First-principles data

compound, space group, system, functional, remark, result, measured
VCo3Si8, Cmmm, -, PET-OMat-S (machine-learned potential), doubtful: it relaxed to a cell whose proportions differ from the given one's by over 8%, GH 57.97 GPa; E_Hill 154.1 GPa, -
AlInSe3, Cm, -, DFT (r2SCAN), -, hole effective mass (harmonic mean over directions) 0.847 m₀, -
BaMg2F6, P-3m1, -, DFT (PBEsol), -, atomic volume 13 Å³/atom, -
TaTiBa2O6, P4/mmm, -, PET-OMat-S (machine-learned potential), -, min. optical phonon freq. at Γ (imag. as negative) 98.19 cm⁻¹, -
ScBiO3, R32, -, hybrid DFT (HSE06), -, calculated band gap Eg 3.1 eV, -
LaSbFe2O6, R3, -, PET-OMat-S (machine-learned potential), -, GH 46.06 GPa; E_Hill 119.7 GPa; elastic modulus C11 218.0 GPa; elastic modulus C12 107.6 GPa; elastic modulus C13 45.35 GPa; elastic modulus C33 124.7 GPa, -
ZnPb3, P63/mmc, -, revPBE, -, N(E) within ~0.2 eV of EF 0.498 states/eV per atom; total-energy difference E − E_Fm-3m -0.95 meV atom⁻¹, -
ordered Al0.5Ga0.5As, P3m1, on the lattice of AlGaP2, DFT (PBEsol), -, min. optical phonon freq. at Γ (imag. as negative) 37.96 cm⁻¹, -
GeC (germanium carbide), Cm, -, DFT (PBE), -, "lattice constant a 10.94 Å; cell length b 3.237 Å; unit cell dimension c 8.105 Å; density ρ 5.627 g/cm³; average distance from each atom to its closest neighbor 1.870 Å; ∠(a, c) of the conventional cell 119.5 °", -
C15 Bi2K, -, -, TPSS, -, calculated band gap Eg 0.0 eV, "band gap = 0 eV (a metal, no gap)"
NbTiSi4, F222, -3.6% biaxial strain in the (010) plane, DFT (r2SCAN), -, N(E) within ~0.2 eV of EF 0.244 states/eV per atom; E_strained − E_unstrained 64.75 meV atom⁻¹; avg. in-plane stress (+ = tension) -21.48 GPa, -
AlSb, F-43m, -, DFT (LDA), -, calculated band gap Eg 1.2 eV, band gap = 1.6 eV
rock-salt ZrN, Fm-3m, -, DFT (PBEsol), -, atomic volume 12 Å³/atom, volume = 11.99 Å³/atom (diffraction)
Zn2CdO3, I-4m2, +1.5% biaxial strain in the (001) plane, PET-MAD-S 1.6+D3(BJ) (machine-learned potential), -, atomic volume 13 Å³/atom, -
α-quartz SiO2, P3121, -, DFT (r2SCAN), -, calculated band gap Eg 6.2 eV, "band gap = 9.0 eV (quartz, approximate)"
Al3P3N8, R-3m, -, optB88-vdW, doubtful, hole effective mass (harmonic mean over directions) 0.734 m₀, -